Simulation summary

## Ru4Zr3Ge (space group Im-3m, no. 229)
HSEsol results
longitudinal acoustic velocity (polycrystalline average): 6.148 km/s
transverse sound velocity v_t of the polycrystalline aggregate: 3.378 km/s
Debye temperature derived from elastic moduli: 447.9 K

## NaTlS2 (space group P-6m2, no. 187)
GGA-PBEsol results
enthalpy of formation: -0.5 eV per atom

## Ge3Si (space group R3m, no. 160)
HSE results
calculated band-gap energy: 1.0 eV

## RbC2O2 (space group C2/m, no. 12)
r²SCAN results
remark: doubtful: it relaxed to a cell whose proportions differ from the given one's by over 8%; without LO-TO splitting
highest Γ-point phonon frequency: 1796 cm^-1

## Al4TeSeS2 (space group R3m, no. 160), 2 GPa
r2SCAN+D3(BJ) results
volume change: -5.545 %

## Ti6O (space group P-31m, no. 162), +1% [11-20] uniaxial strain
HSE results
min. optical phonon freq. at Γ (imag. as negative): 173.4 cm^-1

## TaNiAl (space group Imma)
optPBE-vdW results
average volume per atom: 14 Å^3/atom

## Y4Rh3Pd (space group P4/mmm, no. 123)
rMS-RPBEl results
DOS within ~0.2 eV of E_F: 0.540 states/eV per atom

## gamma-indium(II) selenide (space group R3m, no. 160)
rev-vdW-DF2 results
average volume per atom: 30 Å^3/atom

## Rb2CaZnF6 (space group Fm-3m)
WC results
calculated band-gap energy: 5.5 eV

## La3ZnIn2 (space group P4/mmm, no. 123)
GGA-PBEsol results
remark: without LO-TO splitting
highest Γ-point phonon frequency: 119 cm^-1

## monoclinic Ba2BiTaO6, +2% strain along [001], no Poisson relaxation
HSE results
calculated direct band gap: 3.507 eV
expt.: Ba2BiTaO6 (R-3): band gap 3.2 eV (film, 40 nm, optical absorption)

## Ca4Cd (space group I4/m)
PET-OMAD-S (machine-learned potential) results
single-crystal elastic constant C11: -19.50 GPa
single-crystal elastic constant C12: 47.13 GPa
single-crystal elastic constant C13: 12.93 GPa
single-crystal elastic constant C33: 40.17 GPa
single-crystal elastic constant C44: 14.41 GPa

## GaSc4N5 (space group I-4, no. 82)
GGA-PBEsol results
B_0: 153 GPa

## In4AuSb5 (space group R3m)
GGA-PBEsol results
DOS within ~0.2 eV of E_F: 0.427 states/eV per atom

## potassium metagallate (space group P63/mmc, no. 194)
LDA results
B_0: 133 GPa

## FrLiHgS2 (space group I-4m2, no. 119), +2.25% [110]/[001] shear strain
r2SCAN+D3(BJ) results
min. optical phonon freq. at Γ (imag. as negative): 41.68 cm^-1
average high-frequency dielectric constant: 5.206
long-wavelength index of refraction (isotropic average): 2.282

## Rh4Pt (space group I4/m), on the lattice of Rh4Ni
HSE results
min. optical phonon freq. at Γ (imag. as negative): 182.8 cm^-1

## NbW2Pt3 (space group P4/mmm, no. 123)
HSE results
DOS within ~0.2 eV of E_F: 0.637 states/eV per atom

## BaLaCu4 (space group P6/mmm), on the lattice of BaLaZn4
GGA-PBEsol results
ρλ along the c-axis: 45.44 10⁻¹⁶ Ω m²

## Cd4SSe2Te (space group I-4)
GGA-PBEsol results
average volume per atom: 29 Å^3/atom

## LaSb2O4Cl (space group P4/mmm, no. 123)
mBJ results
harmonic average of the effective mass of holes over crystal directions: 0.887 m0

## NiRhCo8 (space group P4/m, no. 83)
BEEF-vdW results
enthalpy of formation: 0.0 eV per atom

## Ga3AlP2As2 (space group Fmm2)
WC results
average volume per atom: 22 Å^3/atom

## K2TlCl3 (space group Immm)
r²SCAN results
remark: without LO-TO splitting
highest Γ-point phonon frequency: 145 cm^-1

## TaAg2Cu3 (space group P4mm, no. 99)
r²SCAN results
DOS within ~0.2 eV of E_F: 0.490 states/eV per atom

## Mg2ScPd3 (space group P4/mmm, no. 123), +3% [110] uniaxial strain
GGA-PBEsol results
min. optical phonon freq. at Γ (imag. as negative): 87.21 cm^-1

## MgSc2Sn (space group P4/mmm)
GGA-PBEsol results
enthalpy of formation: -0.5 eV per atom

## In3GaP2Sb2 (space group R3m, no. 160), biaxial ε_∥ = +1.2%, (0001) plane
r²SCAN results
DOS within ~0.2 eV of E_F: 0.025 states/eV per atom
energy difference ΔE with respect to the unstrained lattice: 3.035 meV per atom
average in-plane stress (tensile positive): 1.379 GPa

## TiPd2 (space group I4/mmm, no. 139), -2% [001] uniaxial strain
TPSS results
DOS within ~0.2 eV of E_F: 0.693 states/eV per atom
average Fermi velocity: 3.167 10⁵ m/s
energy difference ΔE with respect to the unstrained lattice: 3.226 meV per atom
uniaxial stress (tension positive): -3.307 GPa

## Hf2TiTe6 (space group P-3m1, no. 164), biaxial ε_∥ = -2%, (0001) plane
r2SCAN+D3(BJ) results
(0001) out-of-plane strain: 1.265 %

## Be3Hg2ZnS6 (space group P3m1), -3.6% biaxial strain in the (0001) plane
GGA-PBEsol results
calculated band-gap energy: 0.0 eV